Calculated properties

| formula | symmetry | case | method | remark | result | lab value |
|---|---|---|---|---|---|---|
| trigonal C3Ge2Pb | P3m1 | -1.5% uniaxial strain parallel to [0001] | LDA | - | calculated bandgap 0.00 eV | - |
| LN-type zinc tin trioxide | - | [11-20] axis strained by +2%, remaining dimensions unchanged | PBEsol | - | effective mass of electrons 0.18 m₀ | - |
| tetragonal Bi2Te | P4/nmm | P = 1 GPa | GFN1-xTB (tight binding) | - | atomic volume 26.5 Å^3/atom | - |
| orthorhombic IrSSb | Pca2_1 | - | PBEsol | - | unit-cell parameter a 6.034 Å; lattice parameter b 6.022 Å; c 6.032 Å; mass density 10.48 g/cm3; average distance from each atom to its closest neighbor 2.441 Å | a = 6.025, b = 6.025, c = 6.025 Å (diffraction, on the paper's own axes); IrSSb (tolovkite, P213): density 10.5 g/cm³ (calculated from X-ray cell) |
| tetragonal C2Mn7V | P4/mmm | - | vdW-DF-C09 | doubtful | calculated bandgap 0.00 eV | - |
| trigonal AgI2Rb | P-3m1 | using the RbAgBr2 cell parameters | PBE | - | calculated minimum vertical band gap 2.674 eV | - |
| orthorhombic AsGaInSb | Pmm2 | - | PBE | - | longest Ga–neighbour distance in the first coordination sphere 2.676 Å | - |
| orthorhombic CN4Si2 | Aea2 | (001) biaxial strain, ε = -1.2% | HSE06@PBE | - | calculated bandgap 5.79 eV | - |